[PBE] ZrMoN2 [P-3m1, No. 164]: mean atomic volume = 11.2 Å³ per atom
[PBE] defect chalcopyrite zinc selenogallate [I-4, No. 82], +2% biaxial strain in the (001) plane: mean atomic volume = 25.6 Å³ per atom
[LDA] PdPt [Fd-3m, No. 227]: mean atomic volume = 14.5 Å³ per atom
[PBE] PtNiGe2 [Pmc2_1, No. 26]: mean atomic volume = 15.5 Å³ per atom
[MACE-MPA-0 (machine-learned potential)] ZrV2N3 [C2/m, No. 12]: mean atomic volume = 10.1 Å³ per atom
[SevenNet-0 (machine-learned potential)] PtNiAgCu5 [Pmm2, No. 25], -0.75% uniaxial strain along [001]: mean atomic volume = 12.9 Å³ per atom
[PBEsol] LiZn2O3 [C2/c, No. 15], -1.6% uniaxial strain along [010]: mean atomic volume = 9.1 Å³ per atom
[LDA] FeSb [P63/mmc] (remark: doubtful): mean atomic volume = 16.3 Å³ per atom
[PBE] ScZrTaV [Pmm2, No. 25]: mean atomic volume = 19.2 Å³ per atom
[PBEsol] SrHgF3 [R3c, No. 161]: mean atomic volume = 18.8 Å³ per atom
[PBE] Heusler FeCo2In [Fm-3m, No. 225]: mean atomic volume = 13.3 Å³ per atom; vs observed: volume = 11.67 Å³/atom (diffraction)
[LDA] ordered In0.6Ga0.4As [R3m, No. 160], -0.8% biaxial strain in the (11-20) plane: mean atomic volume = 25.2 Å³ per atom